Simulation summary

Calculations on MgCd2WO6 in R3, no. 146 (shear strain of +1.5% between the [0001] and [11-20] directions) with GW (G0W0@HSE06) yield a calculated band gap of 4.2 eV. With HSE06 hybrid DFT, we obtain for B4CO4 in I-4, no. 82 a calculated band gap of 7.1 eV. With r2SCAN meta-GGA, we obtain for ZnMg2 in I4/mcm a calculated band gap of 0.0 eV. Calculations on TiAu4 in I4/m, no. 87 (+2.4% (110) biaxial strain) with HSE06 hybrid DFT yield a calculated band gap of 0.0 eV. With DD-r2SCANH, we obtain for CO2 in C2 (-2% biaxial strain in the (001) plane) a calculated band gap of 12.5 eV. With HISS, we obtain for Ti2PtN in R-3m a calculated band gap of 0.0 eV. With DFT (PBEsol), we obtain for Cs3Au2Br in P4/mmm, no. 123 a calculated band gap of 1.6 eV. Calculations on AgInGa in Ima2 with DFT-LDA yield a calculated band gap of 0.0 eV. With HISS, we obtain for CoNi3 in R-3m, no. 166 (+1.6% (0001) biaxial strain) (remark: doubtful: it relaxed to a cell whose proportions differ from the given one's by over 8%) a calculated band gap of 0.0 eV. Calculations on La2PtAg in P4/mmm, no. 123 with HISS yield a calculated band gap of 0.0 eV. Calculations on CrSn4 in Im-3m, no. 229 (using the CrAl4 cell parameters) with HISS yield a calculated band gap of 0.0 eV. Calculations on K2MgZnSTe2 in Cm, no. 8 with DSH+SOC yield a calculated band gap of 3.6 eV. With HSE03, we obtain for Heusler ScPd2Sn in Fm-3m a calculated band gap of 0.0 eV. In the lab, it shows a band gap of 0 eV (BiF3 type, a metal, no gap). Calculations on Sb2ScAlO6 in R3m, no. 160 with r2SCAN meta-GGA yield a calculated band gap of 3.7 eV. Calculations on Cu2ZnHfS4 in I-42m with HSE12s+SOC yield a calculated band gap of 2.5 eV. With r2SCANh, we obtain for Sc2CS in R3m, no. 160 (+2% equibiaxial strain in (0001), other strain components zero) a calculated band gap of 0.9 eV. With r2SCAN+SOC, we obtain for ZrVC in Cmmm a calculated band gap of 0.0 eV. With DFT-LDA, we obtain for Al3PAs2 in P63mc, no. 186 (using the Ga3PAs2 cell parameters) a calculated band gap of 1.5 eV. With HSE06 hybrid DFT, we obtain for V5Mo3 in Pmm2 a calculated band gap of 0.0 eV. With HSE06 hybrid DFT, we obtain for ordered Ga0.5Al0.5As0.75Sb0.25 in Fmm2, no. 42 a calculated band gap of 1.3 eV. With HSE06 hybrid DFT, we obtain for Sr2H3Br in P-3m1, no. 164 a calculated band gap of 3.0 eV. With PBEsol+DMFT, we obtain for Ba2MnTeO6 in Fm-3m, no. 225 (+1.5% (001) biaxial strain) (remark: not the ground state) a calculated band gap of 2.3 eV. Calculations on NaCaCdSb in F-43m (on the lattice of NaCaCdBi) with DFT-LDA yield a calculated band gap of 0.2 eV. Calculations on Sr2CuInO3Se in P4/nmm, no. 129 with r2SCAN meta-GGA yield a calculated band gap of 0.9 eV. Measurements on it find a band gap of 1.88 eV (powder, diffuse reflectance).